Calculated properties

SrCaSn2O6 [Fm-3m] was studied in SevenNet-l3i5 (machine-learned potential), where its shear modulus (Hill average) equals 86.73 GPa, its Young's modulus (Hill average) equals 217.3 GPa, its highest zone-centre vibration of the computed cell equals 790.9 cm⁻¹, its Poisson's ratio (Hill average) equals 0.253, its longitudinal speed of sound in a polycrystal equals 6.843 km/s and its transverse speed of sound in a polycrystal equals 3.935 km/s.
A two-dimensional (2D) nanosheet of LiOH (lithium hydroxide) [P4/nmm, tetragonal] (layer count 4) was studied in r2SCAN+D3(BJ), where its cleavage energy equals 0.46 J/m².
Within r2SCAN, Cd_Ag in cubic cesium silver bismuth bromide (1 in every 4 substituted) (remark: doubtful) is found to have a computed widest gap near the Fermi level of 0.787 eV. Experiment gives undoped Cs2AgBiBr6 (Fm-3m) a band gap of 1.96 eV (indirect).
AgF2Na [Pm, monoclinic] was studied in LDA (remark: doubtful: it includes the strain energy of another functional's geometry), where its energy of formation equals -1.91 eV per atom.
Neutral Vac_Ti in B4ThTi [Cmmm, orthorhombic] (periodic cell with 24 atoms) was studied in r2SCAN+SOC, where its density of states within about 0.4 eV of the Fermi level equals 0.316 states/eV per atom.
The (0001) surface of beta-Si3N4 [P63/m] (7.3 Å film) was studied in rVV10, where its computed smallest direct gap equals 1.732 eV. Experimentally, bulk Si3N4 (c (cubic), Fd-3m) has a band gap of 4.8 eV.
Within PBE, neutral C_i in C4MoSi3 [P3m1, trigonal] (periodic cell with 32 atoms) is found to have a largest shift of a host atom of 0.388 Å.
Within LDA, a two-dimensional (2D) nanosheet of Se4TaW [C2/m, monoclinic] (1L) (remark: doubtful: it includes the strain energy of another functional's geometry) is found to have an energy of formation of -0.58 eV per atom.
Within PET-MAD-S 1.6 (machine-learned potential), Cs2SnI6 [Fm-3m] is found to have a volume of 44.9 Å³ per atom. When it is measured, the volume is 43.67 Å³/atom (293 K, diffraction).
The (10-10) surface of D019 MoCo3 [P63/mmc] (13.3 Å film) was studied in RPBE, where its density of states within about 0.2 eV of the Fermi level equals 0.819 states/eV per atom, its spin polarisation near the Fermi level equals -30.43 % and its largest spin moment on one atom equals 1.523 μB.
Neutral Vac_Li in AuLiO [Cmme, orthorhombic] (24-atom supercell, referenced to the pure elements) was studied in PBE (remark: doubtful: it includes the strain energy of another functional's geometry), where its defect formation energy equals 3.07 eV.
Neutral S_W in a sheet of SSeW (periodic cell with 36 atoms) was studied in HSE06@PBE (remark: doubtful), where its ionization potential equals 5.36 eV.